First-principles data

We ran SevenNet-0 (machine-learned potential) on antiperovskite Mg3NSb (biaxially strained by +1.6% in the (001) plane) and found that its average volume per atom is 17 Å3/atom.

We ran PET-OMat-S (machine-learned potential) on A15 V3Au and found that its ΔEf is -0.1 eV atom⁻¹.

We ran SevenNet-0 (machine-learned potential) on Hf2SnTiO8 in Cmm2 and found that its bulk modulus B0 is 195 GPa.

We ran HSE12 on AgCo2BO4 in I-42m (remark: not the ground state) and found that its reciprocal of the direction-averaged inverse hole effective mass is 1.304 m0 and its maximum local spin moment is 2.703 μ_B.

We ran DFT-PBEsol on MgZrIrRh in F-43m and found that its average volume per atom is 16 Å3/atom.

When TiZr2S3Se3 in P3m1 is calculated with SCAN (remark: doubtful: it includes the strain energy of another functional's geometry), the ΔEf is -1.6 eV atom⁻¹.

In the lab, unstrained BeGeN2 (Pmc21) shows a band gap of 4.9 eV (powder, diffuse reflectance). We ran DFT-HSE06 on BeGeN2 in I-42d (-0.8% biaxial strain in the (100) plane) and found that its calculated E_gap is 4.4 eV.

We ran DFT-r2SCAN on Sc2AlN3 in P-3m1 (biaxially strained by +2.4% in the (0001) plane) and found that its average volume per atom is 11 Å3/atom.

We ran PET-OMat-S (machine-learned potential) on Zr3RhAl3Sn2 in P-62m and found that its G_VRH is 47.68 GPa, its Young's modulus E in the Hill approximation is 124.0 GPa, its C11 is 151.3 GPa, its C12 is 79.34 GPa, its C13 is 76.91 GPa and its C33 is 166.2 GPa.

We ran SevenNet-l3i5 (machine-learned potential) on TiNb2Mn3 in P4/mmm (+0.5% uniaxial strain along [100]) and found that its elastic strain energy is 0.162 meV atom⁻¹ and its σ (uniaxial, tension positive) is 0.753 GPa.

When Sn3GeSi2 in Imm2 is calculated with PET-OMAD-S (machine-learned potential), the Debye temperature (elastic) is 250.4 K.

When Cd3HgSb4As2P2 in Cm is calculated with LDA (VWN) (remark: doubtful: it includes the strain energy of another functional's geometry), the excess enthalpy over a mechanical mixture of R3m Cd3HgSb4As4 and R3m Cd3HgSb4P4 is 4.073 meV atom⁻¹.

When BaPdO3 in P6322 is calculated with DFT-PBEsol (remark: without LO-TO splitting), the highest phonon wavenumber at q = 0 (without LO–TO splitting) is 605 cm⁻¹.

When Fr2GeCl4 in I4/mmm is calculated with DFT-r2SCAN (remark: without LO-TO splitting), the highest phonon wavenumber at q = 0 (without LO–TO splitting) is 184 cm⁻¹.

We ran DFT-r2SCAN on HfV3P2 in I4mm ((110) biaxial strain, ε∥ = +1.5%, ε⊥ = 0) and found that its softest optical mode frequency at q = 0 (negative if unstable) is 110.0 cm⁻¹.

When NbNiCuAl in F-43m is calculated with RPA@r2SCAN, the ΔEf is -0.3 eV atom⁻¹.

When Cs2CuCl in Cmcm (with the lattice vectors of Cs2AgCl) is calculated with DFT-PBEsol, the softest optical mode frequency at q = 0 (negative if unstable) is 16.90 cm⁻¹.

When inverse Heusler Fe2NiSi is calculated with PET-OMat-S (machine-learned potential), the average volume per atom is 11 Å3/atom.

When In3Al2N4As in R3m is calculated with DFT-r2SCAN, the calculated E_gap is 0.0 eV.

We ran DFT-r2SCAN on Fe2Co in P-3m1 (biaxially strained by +3% in the (0001) plane) (remark: without LO-TO splitting) and found that its highest phonon wavenumber at q = 0 (without LO–TO splitting) is 303 cm⁻¹.

When NaLaSn2O6 in R3 (on the lattice of NaLaTi2O6) is calculated with HSE12s, the calculated Eg (direct) is 5.992 eV.

We ran mBEEF on ScRhZnCd3 in R3m (remark: doubtful: the cell and its end members may not have kept one structure) and found that its excess enthalpy over a mechanical mixture of F-43m ScRhZn4 and F-43m ScRhCd4 is 31.30 meV atom⁻¹.

We ran DSH on RbKAuAs in P21/m (biaxially strained by -1.5% in the (010) plane) and found that its calculated Eg (direct) is 2.033 eV.

When KGeP in R3m is calculated with WC, the calculated Eg (direct) is 0.954 eV.